Computed values

1. Ba3Ag4As4 (space group Immm, #71): r2SCAN meta-GGA net magnetic moment μ 0.00 μ_B/atom
2. wurtzite SiC: r2SCAN+rVV10 average volume per atom 10.3 Å^3/atom [experiment: volume 10.34 Å³/atom (diffraction)]
3. Eu3SnO (space group Pm-3m, #221): HSE06 hybrid DFT bulk modulus K at the HSE06 level 50 GPa, G_HSE06 40 GPa, Young's modulus calculated with HSE06 95 GPa
4. Pr2Ga (space group Pnma, #62): r2SCAN meta-GGA bulk modulus B 47 GPa
5. BaS3 (space group P-421m, #113), (101) slab: r2SCAN meta-GGA surface energy σ 0.37 J/m^2
6. pyrite-type SiP2: r2SCAN meta-GGA theoretical density 3.19 g/cm^3, formation energy ΔEcp relative to the most competing phases 14 meV/atom, cohesive energy of the solid 3.96 eV/atom, electronic DOS g(EF) 0.12 per eV per atom
7. Y2Ru3Ge5 (space group Ibam, #72): r2SCAN+rVV10 net magnetic moment μ 0.00 μ_B/atom
8. LaIrO5 (space group P-1): r2SCAN meta-GGA (remark: the magnetic order is undecided) maximum magnetic moment on an individual atom 0.59 Bohr magnetons, saturation magnetization 0.00 T, unsigned degree of spin polarisation at EF 0.00 %, energy gain of the FM state over the most stable alternative spin configuration -2 meV per magnetic atom